Simulation summary

We ran r²SCAN on a neutral In vacancy defect (4-fold site) in CuBiIn$_4$Se$_8$ [R3m, rhombohedral] (pure-element reservoirs, 28-atom supercell) and found that its E$_{form}$ is 2.9 eV. When Sr3In2Sn2 [Immm] is calculated with HSE, the near-Fermi-level density of states (DOS, window half-width ≈ 0.4 eV) is 0.275 states/eV per atom. We ran mBEEF on Hf$_2$Ir$_6$B [Fm-3m, cubic] and found that its near-Fermi-level density of states (DOS, window half-width ≈ 0.4 eV) is 0.334 states/eV per atom. We ran GGA-PBEsol on RbAlSe$_2$ [Ama2, orthorhombic] (remark: doubtful) and found that its orientationally averaged effective hole mass (harmonic average) is 1.558 mₑ. We ran DFT-LDA on YGa$_4$Al [Pmma, orthorhombic] and found that its near-Fermi-level density of states (DOS, window half-width ≈ 0.4 eV) is 0.366 states/eV per atom. When CsGdS$_2$ [R-3m, rhombohedral] is calculated with GGA-PBEsol, the maximum local spin moment is 6.928 μ_B. We ran TM on an As-for-P substitution (next to 3 Ti and 3 V) in TiV$_3$C$_2$P$_2$ [P3m1, trigonal] (substitution level 1/8) (remark: doubtful: it includes the strain energy of another functional's geometry) and found that its substitution energy is 0.6 eV. We ran r2SCAN+rVV10 on Cu substituting for Rh (14-fold site) in Rh3NiAl4 [P4/mmm] (1 in 12) and found that its substitution energy is 1.9 eV. When the (110) surface of Pd8AuSn2 [C2/m] (7.8 Å film) is calculated with SOGGA, the near-Fermi-level density of states (DOS, window half-width ≈ 0.2 eV) is 0.512 states/eV per atom. When Ta2Zn3Al3 [Pmmm] is calculated with r²SCAN, the cell length a is 3.928 Å, the b-axis lattice constant is 3.955 Å and the c is 7.762 Å. When a neutral Cu interstitial in Li4Sr3Si2N6 [C2/m] (45-atom cell, from the pure elements) is calculated with GGA-PBEsol, the E$_{form}$ is 4.0 eV. We ran r2SCAN+D3(BJ) on 1T-niobium disulfide [P-3m1, trigonal] and found that its cell length a is 3.366 Å, its c is 5.871 Å, its crystal density is 4.526 g/cm^3, its average distance from each atom to its closest neighbor is 2.471 Å and its mean nearest-neighbour (NN) distance of niobium for a coordination number of 6 is 2.471 Å. In experiments on NbS2 (P-3m1), a = 3.42, c = 5.938 Å (film, 293 K, synchrotron powder XRD). In experiments on NbS2 (phase not stated), the density is 4.4 g/cm³. When a neutral Sn vacancy defect (site 1 of 2) in HfSn$_2$PtS$_8$ [P3m1, trigonal] (36-atom simulation cell) is calculated with HISS, the calculated max. energy gap near E$_F$ is 1.096 eV and the calculated HOMO-LUMO gap is 1.096 eV. We ran SOGGA on neutral Te on the Mn site in Ag$_2$MnGeTe$_4$ [I-42m, tetragonal] (pure-element reservoirs, 32-atom supercell) (remark: doubtful: it includes the strain energy of another functional's geometry) and found that its E$_{form}$ is 1.1 eV. We ran r²SCAN on Pb$_5$Sn$_3$SSe$_7$ [Pm, monoclinic] and found that its cell length a is 7.565 Å, its b-axis lattice constant is 4.297 Å and its c is 14.33 Å. We ran GGA-PBEsol on ordered SrPbSTe$_{0.75}$Se$_{0.25}$ [R3m, rhombohedral] and found that its calculated band-gap energy is 1.5 eV. When HfMoGa$_6$ [P4/mmm, tetragonal] is calculated with r²SCAN, the near-Fermi-level density of states (DOS, window half-width ≈ 0.4 eV) is 0.374 states/eV per atom. When La$_2$Zr$_2$O$_5$Te$_2$(101) surface [I4/mmm, tetragonal] (thickness t = 12.2 Å) is calculated with GGA-PBEsol, the EA is 2.3 eV. When a Pt-for-Al substitution in Co$_2$AlSi$_2$ [P-3m1, trigonal] (substitution level 1/6) is calculated with PET-OMAD-S (machine-learned potential), the substitution energy is 1.3 eV. We ran rVV10 on ScSb$_5$Se$_6$Te$_3$ [Cm, monoclinic] and found that its orientationally averaged effective hole mass (harmonic average) is 0.201 mₑ. When Li substituting for Na (next to 4 As, 5 Na and 3 Tl) in Na2TlAs [P21/m] (1 in 24) is calculated with r2SCANh, the calculated max. energy gap near E$_F$ is 0.915 eV and the calculated HOMO-LUMO gap is 0.915 eV. When the (010) surface of Cd4S3Se [C2/m] (5.8 Å film) is calculated with GGA-PBEsol, the work function Φ is 5.0 eV. When a neutral Co-on-Ge antisite in TiMnCoGe [F-43m] (32-atom cell, from the pure elements) is calculated with MACE-MPA-0 (machine-learned potential), the E$_{form}$ is 1.2 eV. We ran r²SCAN on SrMgLaIn [P4mm, tetragonal] and found that its formation energy from the elements is -0.3 eV atom⁻¹. When ordered Sc$_{0.25}$In$_{0.5}$Al$_{0.25}$N [R-3m, rhombohedral] is calculated with HLE17, the calculated max. energy gap near E$_F$ is 1.938 eV and the calculated HOMO-LUMO gap is 1.938 eV. When a Ga-for-Sb substitution in Hf$_2$Ti$_2$BiSb [I4mm, tetragonal] (substitution level 1/5) is calculated with r²SCAN, the substitution energy is 0.1 eV. When CaCu$_2$Au$_2$Al$_8$ [C2/m, monoclinic] is calculated with MACE-MPA-0 (machine-learned potential) (remark: doubtful: the cell and its end members may not have kept one structure), the excess enthalpy over a mechanical mixture of I4/mmm CaCu$_4$Al$_8$ and I4/mmm CaAu$_4$Al$_8$ is -18.06 meV per atom. When a (111)-oriented slab of YbIn$_3$ (thickness ≈ 8 Å, Pb substituted for the outermost In) is calculated with GGA-PBEsol (remark: doubtful), the near-Fermi-level density of states (DOS, window half-width ≈ 0.2 eV) is 0.178 states/eV per atom. When the (11-20) surface of In2Ga2PSb3 [P3m1] (8.7 Å film) is calculated with HISS+SOC, the ionization energy is 5.3 eV. When ordered Rb$_{0.5}$K$_{0.5}$C [Pnma, orthorhombic] is calculated with rev-vdW-DF2, the orientationally averaged effective hole mass (harmonic average) is 2.224 mₑ. We ran r²SCAN on Pd substituting for Pt (site 2 of 5) in Pt12GaSn3 [P4/mmm] (1 in 24) and found that its near-Fermi-level density of states (DOS, window half-width ≈ 0.4 eV) is 0.374 states/eV per atom. When a neutral Cd vacancy (site 2 of 5) in Cd5Hg2Se7 [P1] (28-atom cell, from the pure elements) is calculated with HSE (remark: doubtful: it includes the strain energy of another functional's geometry), the E$_{form}$ is 4.2 eV.